DFT results

We ran PBE+D3(BJ) on Al4TeSeS2 (space group P3m1) (+1% uniaxial strain along [11-20]) and found that its cell length a is 3.729 angstrom, its lattice parameter c is 16.11 angstrom, its mass per unit volume is 3.220 g/cm^3, its avg. NN distance r_NN is 2.439 angstrom, its min. S–1NN distance is 2.363 angstrom and its maximum distance from S to its first-shell neighbors is 2.374 angstrom.
We ran PET-OMat-S (machine-learned potential) on Ga₇P₃Sb₄ (space group #160) (remark: without LO-TO splitting) and found that its highest-frequency Γ mode without LO–TO splitting is 339 cm⁻¹.
We ran DFT-PBEsol on ordered W₀.₇₅Mo₀.₂₅O₃ (space group #107) (biaxially strained by +1% in the (001) plane) and found that its average in-plane stress (tensile positive) is 4.548 GPa.
Experiment gives BrK (Fm-3m) at ambient pressure a volume of 35.69 Å³/atom (diffraction). We ran PET-MAD-S 1.6 (machine-learned potential) on CsCl-type BrK (at p = 4 GPa) and found that its cell volume per atom is 27 Å^3/atom.
We ran DFT-PBEsol on TiV3O8 (space group P2/m) (at 5 GPa) and found that its D(E) averaged from about 0.4 eV below to about 0.4 eV above E_F is 0.469 states/eV per atom, its spin polarization ratio near the Fermi energy is 75.82 % and its largest local spin magnetic moment μ_spin is 1.098 μB.
When InAgO (space group C2/c) is calculated with DFT-PBEsol, the ΔH_f is -0.3 eV atom⁻¹.
When GeSnO4 (space group Cmmm) is calculated with DFT-PBE, the compression modulus is 170 GPa.
Experimentally, AlNi (Pm-3m) has a band gap of 0 eV (CsCl structure, metallic, no gap). When CsCl-type AlNi is calculated with BLYP, the calculated band gap E_g is 0.0 eV.
We ran DFT (r2SCAN) on tetragonal MgO₆Sr₂W (under uniaxial strain of +1% in the [001] direction) and found that its cell volume per atom is 12 Å^3/atom.
When FeHSe₂ (space group #58) is calculated with DFT-PBE, the D(E) averaged from about 0.2 eV below to about 0.2 eV above E_F is 0.398 states/eV per atom, the spin polarization ratio near the Fermi energy is 8.01 % and the largest local spin magnetic moment μ_spin is 0.670 μB.
When Ga₁₆Pt₇V₆ (space group #225) is calculated with DFT-PBE, the largest local spin magnetic moment μ_spin is 0.990 μB.
When Ga₅InN₆ (space group #8) (+4.5% biaxial strain parallel to (001), zero out-of-plane strain) is calculated with HSE06@PBE, the calculated direct band gap is 1.821 eV.